| Crystal | Symmetry | System | Method | Remark | Result | experiment |
|---|---|---|---|---|---|---|
| Co₃Cu₃Ni₄ | P3m1 | -1% biaxial strain parallel to (0001) | EAM (force field) | - | strain energy 2.546 meV/atom; average in-plane stress (tensile positive) -3.707 GPa | - |
| AlInN₂ | R-3m | ε_[0001] = +1.5%, uniaxial | SCAN | - | volume per atom 10 Å3/atom | - |
| As₂BIn | P-4m2 | +1.5% biaxial strain parallel to (001) | LDA | - | volume per atom 20 Å3/atom | - |
| AlTaO4 | Cmc21 | +3% uniaxial strain along [001], other dimensions held | PBEsol0 | - | calculated band gap E_g 5.8 eV | - |
| CuPt-ordered GaInSb₂ | R3m | - | LDA | without LO-TO splitting | maximum zone-center phonon frequency (no LO-TO splitting) 213 cm-1 | - |
| BGaN₂ | R3m | 5 GPa | GGA-PBEsol | - | volume per atom 8 Å3/atom | - |
| Y2AuO4 | I4/mmm | - | WC | - | Hill-averaged shear modulus G_H 33.18 GPa; modulus of elasticity (Hill average) 92.73 GPa; elastic stiffness coefficient c11 364.5 GPa; elastic stiffness coefficient c12 181.5 GPa; elastic stiffness coefficient c13 42.80 GPa; elastic stiffness coefficient c33 204.5 GPa | - |
| Si3C | R3m | at 20 GPa | GGA-PBEsol | - | lattice constant a 2.955 angstrom; c-axis length 18.96 angstrom; crystal density 3.346 g/cc; mean nearest-neighbour (NN) spacing 1.939 angstrom; shortest center-to-vertex distance in the Si coordination polyhedron 1.817 angstrom; d_max from Si to its first coordination shell 2.320 angstrom | - |
| rutile TiO2 | P42/mnm | - | HSE06 | - | calculated band gap E_g 3.3 eV | band gap = 3.0 eV (rutile, bulk) |
| AsCoZr | F-43m | - | GGA-PBEsol | doubtful | electron effective mass m* 2.29 m_0 | - |
| Al₄GaP₅ | R3m | +2% biaxial strain parallel to (0001) | GGA-PBEsol | - | calculated band gap E_g 1.3 eV | - |
| Nb5Mn5Si6 | P31m | at 6 GPa | PET-OMat-S (machine-learned potential) | - | volume per atom 14 Å3/atom | - |
| W5MoN6 | Imm2 | +1.5% biaxial strain in the (001) plane | r²SCAN | - | volume per atom 11 Å3/atom | - |
| CeTe₃ (cerium tritelluride) | - | free-standing 2D crystal | WC | - | highest spin moment of any atom 0.667 Bohr magnetons | - |
| Ni3Pt | Pm-3m | on the lattice of Ni3Fe | AM05 | - | density of states N(E) averaged over approximately E_F ± 0.2 eV 1.716 states/eV per atom; spin polarisation in the vicinity of the Fermi level -38.55 %; highest spin moment of any atom 0.448 Bohr magnetons | - |
| B27 iron monoboride | - | +1.6% biaxial strain parallel to (001) | PET-OMat-S (machine-learned potential) | - | volume per atom 8 Å3/atom | unstrained FeB (Pnma): volume = 8.23 Å³/atom (300 K, diffraction) |
| CdHgTe₃Zn | P3m1 | - | PBE+D3(BJ) | - | electron effective mass m* 0.03 m_0 | - |
| Sc3InN4 | C2/m | +2% biaxial strain in the (001) plane | SevenNet-0 (machine-learned potential) | - | volume per atom 12 Å3/atom | - |
| InPb | R-3m | - | GGA-PBEsol | - | volume per atom 28 Å3/atom | - |
| GePt₃Si₂Ti₃ | P-62m | +2% biaxial strain parallel to (0001) | GGA-PBEsol | - | volume per atom 15 Å3/atom | - |
| NbO₆Pb₂Sc | Amm2 | -1% biaxial strain parallel to (001) | GGA-PBEsol | - | hole effective mass (harmonic mean over directions) 0.556 m_0; strain energy 2.323 meV/atom; average in-plane stress (tensile positive) -2.606 GPa | - |
| Ba₂InTaO₆ (barium indium tantalate) | P4/mmm | biaxially strained by -1.5% in the (110) plane, cell otherwise fixed | GGA-PBEsol | doubtful | electron effective mass m* 0.44 m_0 | - |
| AlCs₂I₆Li | P4/mmm | - | PET-OMAD-S (machine-learned potential) | without LO-TO splitting | maximum zone-center phonon frequency (no LO-TO splitting) 328 cm-1 | - |
| gamma-magnesium orthogermanate | - | +1% biaxial strain parallel to (110) | GGA-PBEsol | - | static dielectric constant ε_0 9 | - |
| Cd₃MgSSe₃ | R3m | - | SCAN | - | calculated E_g (direct) 1.336 eV | - |
| AlB₂Ga₃N₆ | Cm | - | rev-vdW-DF2 | doubtful | hole effective mass (harmonic mean over directions) 0.870 m_0 | - |
| beta-lutetium disilicate | - | - | r²SCAN | - | calculated E_g (direct) 5.284 eV | optical gap = 7.15 eV (10 K, exciton peak in synchrotron VUV luminescence excitation) |
| zinc-blende GaP | F-43m | - | r2SCAN+D4 | - | Poisson's ratio (Hill) 0.230; theoretical Vickers hardness (H_v, empirical model) 8.947 GPa; longitudinal wave velocity of the polycrystalline aggregate 6.364 km/s; transverse elastic wave velocity in the polycrystal 3.768 km/s; θ_D from elastic constants 457.5 K | Poisson's ratio = 0.305 (298 K), Knoop hardness = 8.24 GPa, longitudinal speed of sound = 6.32 km/s (298 K), transverse speed of sound = 3.75 km/s, Debye temperature = 460 K (cubic) |
| LaRu3Si2 | P6/mmm | -1.2% biaxial strain in the (0001) plane | GGA-PBEsol | - | density of states N(E) averaged over approximately E_F ± 0.2 eV 0.882 states/eV per atom; strain energy 3.833 meV/atom; average in-plane stress (tensile positive) -3.103 GPa | - |
| CoCuTi₂ | P4/mmm | - | optB86b-vdW | - | density of states N(E) averaged over approximately E_F ± 0.2 eV 1.341 states/eV per atom; average Fermi velocity 2.272 10⁵ m/s; highest spin moment of any atom 0.000 Bohr magnetons | - |
| InO₂S₂Ta | Cmmm | - | LAK | - | calculated band gap E_g 0.0 eV | - |
| MoN₂V | R-3m | - | PET-OMAD-S (machine-learned potential) | - | heat of formation -0.7 eV atom⁻¹ | - |